## CaInSb (space group P63/mmc), at 2 GPa
r2SCAN+SOC results
mean atomic volume: 27 Å3/atom

## wadsleyite (Mg2SiO4) (space group Imma), at 10 GPa
rigid-ion Morse (force field) results
mean atomic volume: 9 Å3/atom
measured: Mg2SiO4 (Imma) at ambient pressure: volume = 9.61 Å³/atom (diffraction)

## MgCoIr$_{2}$B (space group P4/mmm)
BEEF-vdW results
mean atomic volume: 13 Å3/atom

## V3SiO (space group Cmcm)
HSE06 hybrid DFT results
mean atomic volume: 11 Å3/atom

## C$_{10}$H$_{5}$Cl$_{2}$NO$_{2}$ (space group P$\bar{1}$), at 1 GPa
r2SCAN+D3(BJ) results
mean atomic volume: 11 Å3/atom
measured: C10H5Cl2NO2 (P-1) at ambient pressure: volume = 11.82 Å³/atom (173 K, diffraction)

## TaMnRh6 (space group P4/mmm)
MACE-MPA-0 (machine-learned potential) results
mean atomic volume: 15 Å3/atom

## MnTiCl$_{6}$ (space group R$\bar{3}$)
DFT (PBEsol) results
mean atomic volume: 22 Å3/atom

## TiPd$_{2}$ (space group I4/mmm), at 15 GPa
AM05 results
mean atomic volume: 14 Å3/atom

## PtCuAl (space group Imma), at 5 GPa
DFT (PBEsol) results
mean atomic volume: 13 Å3/atom

## TiNbRu$_{2}$Co$_{2}$ (space group Imm2), +1.5% biaxial strain in the (010) plane
HSE12s results
mean atomic volume: 14 Å3/atom

## Hf2RePt (space group P4/mmm)
DFT (PBEsol) results
mean atomic volume: 17 Å3/atom

## Cu$_{2}$AgIn$_{4}$ (space group R$\bar{3}$m)
DFT (PBEsol) results
mean atomic volume: 20 Å3/atom

## Ba5SrTi4O14 (space group Amm2)
r2SCAN meta-GGA results
mean atomic volume: 14 Å3/atom

## SiHF$_{3}$ (space group P6$_{3}$), at 2 GPa
HSE06+D3 results
mean atomic volume: 13 Å3/atom

## ordered Ba$_{0.5}$Sr$_{0.5}$Zr$_{0.5}$Ti$_{0.5}$O$_{3}$ (space group F$\bar{4}$3m), +4.5% uniaxial strain along [001]
PBEsol+U results
mean atomic volume: 14 Å3/atom

## ZnMoCl$_{6}$ (space group R$\bar{3}$)
DFT (PBEsol) results
mean atomic volume: 21 Å3/atom

## ordered Ta$_{0.5}$Nb$_{0.5}$As (space group Imm2), +2.4% biaxial strain in the (001) plane
r2SCAN meta-GGA results
mean atomic volume: 18 Å3/atom

## pyrochlore NaTaO$_{3}$
DFT (PBEsol) results
mean atomic volume: 14 Å3/atom
measured: NaTaO3 (Pnma): volume = 11.74 Å³/atom (diffraction)

## Sc2TaN3O (space group Immm)
MACE-MPA-0 (machine-learned potential) results
mean atomic volume: 13 Å3/atom

## ordered PbHf$_{0.5}$Zr$_{0.5}$F$_{6}$ (space group C222)
PET-MAD-S 1.6 (machine-learned potential) results
mean atomic volume: 14 Å3/atom

## CuInS$_{2}$ (space group Aem2)
r2SCAN meta-GGA results
mean atomic volume: 21 Å3/atom
measured: CuInS2 (I-42d): volume = 21.22 Å³/atom (diffraction)

## VIrRhCo (space group Pmmm)
r2SCAN meta-GGA results
mean atomic volume: 13 Å3/atom

## MgPb$_{4}$SSe$_{4}$ (space group I4/m), -0.5% biaxial strain in the (001) plane
PET-OMAD-S (machine-learned potential) results
mean atomic volume: 26 Å3/atom

## Co$_{4}$PdPt$_{3}$ (space group P$\bar{6}$m2)
MACE-MPA-0 (machine-learned potential) results
mean atomic volume: 14 Å3/atom

## La$_{9}$Ni$_{2}$Sn$_{3}$ (space group P$\bar{3}$m1)
DFT (PBEsol) results
mean atomic volume: 29 Å3/atom

## Pt$_{2}$Tl$_{3}$ (space group P$\bar{3}$m1)
r2SCAN+SOC results
mean atomic volume: 22 Å3/atom

## Sc$_{4}$CuAuAg$_{6}$ (space group I4mm)
DFT (PBEsol) results
mean atomic volume: 18 Å3/atom

## Hg7O3Cl2 (space group Pbcm), +2% biaxial strain in the (001) plane
DFT (PBEsol) results
mean atomic volume: 22 Å3/atom
measured: unstrained Hg7O3Cl2 (Pbcm): volume = 22.09 Å³/atom (diffraction)

## Tl2SnF6 (space group Fm-3m)
SevenNet-l3i5 (machine-learned potential) results
mean atomic volume: 20 Å3/atom

## L10 NiFe, +2.25% uniaxial strain along [110]
CHGNet 0.3.0 (machine-learned potential) results
mean atomic volume: 11 Å3/atom
measured: unstrained NiFe (P4/mmm): volume = 11.49 Å³/atom (diffraction)

## MgMnCu4Zn2 (space group P4/mmm), +1.5% biaxial strain in the (100) plane
DFT (PBEsol) results
mean atomic volume: 13 Å3/atom

## rock salt GaTe (space group Fm$\bar{3}$m), +0.75% uniaxial strain along [001]
OFR2 results
mean atomic volume: 24 Å3/atom
measured: unstrained GaTe (C2/m): volume = 29.94 Å³/atom (diffraction)